Formula  Space group  System  Theory  Remark  Result  observed
Ni1 S4 Zr2(0 1 0) surface  #8  3.6 Å thick layer  hybrid DFT (HSE06)  -  calculated band gap 1.64 eV  -
Al6 As1 Ga2 N6 P1  #8  -  DFT (r2SCAN)  -  energy of mixing from GaAl3N3As and GaAl3N3P in the Pm structure 1.347 meV/atom  -
Ga1 Ti3  #59  -  TM  doubtful: it includes the strain energy of another functional's geometry  formation energy -0.37 eV per atom  -
Cs3 H1 O8 Se2  #12  -  OFR2  -  formation energy -1.29 eV per atom  -
Ag2 O6 P1 V1  #12  -  DFT (PBEsol)  -  volume 12.2 Å³ per atom  volume 12.33 Å³/atom (diffraction)
Ba5Mg4Ga  P4/mmm  (101) surface, 8.1 Å film  hybrid DFT (HSE06)  doubtful  density of states within about 0.2 eV of the Fermi level 0.950 states/eV per atom  -
Ag1 Cu1 In2 Se4(1 0 0) surface  #121  5.9 Å thick layer  DFT (r2SCAN)  -  calculated smallest direct gap 0.770 eV  Ag1 Cu1 In2 Se4 (alloy, I-42d): band gap 1.09 eV (film, 300 K, optical transmission)
VSn2S2Se4  Cm  sheet, 1 layer  HSE06+D3(BJ)  doubtful: it includes the strain energy of another functional's geometry  formation energy -0.40 eV per atom  -
Ag1 Cu3 P4 Sr2  #115  neutral copper vacancy (VCu) (5-fold site), 30-site supercell  hybrid DFT (HSE06)  -  density of states within about 0.4 eV of the Fermi level 0.300 states/eV per atom  -
Bi2 Ga2 Sn1  #139  lead-for-tin substitution (PbSn), substituted fraction x = 1/5  SOGGA11  -  density of states within about 0.4 eV of the Fermi level 0.523 states/eV per atom  -
Ba1 O4 Sn1 Sr1  #63  silver-for-strontium substitution (AgSr), substituted fraction x = 1/6  vdW-DF-C09  doubtful: it includes the strain energy of another functional's geometry  substitution energy 7.35 eV  -
Au2 Ga1 Sb1  #122  -  hybrid DFT (HSE06)  -  density of states within about 0.2 eV of the Fermi level 0.347 states/eV per atom  -
Ca1 Cu1 Ru1 Si2(1 0 0) surface  #119  9.9 Å thick layer  r2SCAN+SOC  -  work function 4.02 eV  -
rock-salt indium arsenide  -  silver-for-indium substitution (AgIn), substituted fraction x = 1/16  MACE-MPA-0 (machine-learned potential)  doubtful  substitution energy 0.75 eV  -
Ba2CdB2O6  C2/m  (100) surface, 12.7 Å film  DFT (PBEsol)  -  ionization energy 4.20 eV  -
C3 N3 Nb1 Ti5  #156  neutral titanium on the niobium site (TiNb), 48-site supercell  DFT (r2SCAN)  -  mean outward shift of the defect site's first shell of neighbours -0.035 Å; largest shift of a host atom 0.038 Å  -
In1 P1 S3 Se1  #1  -  RS-DDH  -  calculated widest gap near the Fermi level 3.513 eV; calculated gap between filled and empty levels 3.513 eV  -
Cr1 Ir5 V4  #123  -  r2SCAN+rVV10  doubtful: it includes the strain energy of another functional's geometry  formation energy -0.45 eV per atom  -
Pt1 Sb1 Sr1(11-20) surface  #187  4.5 Å thick layer  rev-vdW-DF2  -  work function 3.82 eV  -
ordered Cd0.125Zn0.875S  #6  phosphorus-for-sulfur substitution (PS) (site 6 of 8), substituted fraction x = 1/16  DFT (LDA)  doubtful: it includes the strain energy of another functional's geometry  substitution energy 2.37 eV  -
Er1 I1 Se1  #59  isolated sheet, 2-layer  HSE06+D3(BJ)  not the ground state  ionization energy 6.84 eV  -
Ni9 Sb1 Zn2  #123  neutral zinc vacancy (VZn), 48-site supercell  r2SCAN+rVV10  -  density of states within about 0.4 eV of the Fermi level 0.788 states/eV per atom; spin polarisation near the Fermi level -49.49 %; net spin moment of the cell 13.06 μB; largest spin moment on one atom 0.630 μB  -
Ag1 Pd6 Pt1  #123  neutral palladium vacancy (VPd) (next to 2 Ag, 8 Pd and 2 Pt), 32-atom cell, μi = μi(pure element)  PET-MAD-S 1.6 (machine-learned potential)  -  formation energy 1.33 eV  -
Al1 B6 Nb7  #5  middle dopant–dopant configuration  DFT (r2SCAN)  -  density of states within about 0.4 eV of the Fermi level 0.247 states/eV per atom; interaction energy of the pair (negative for attraction) -0.618 eV  -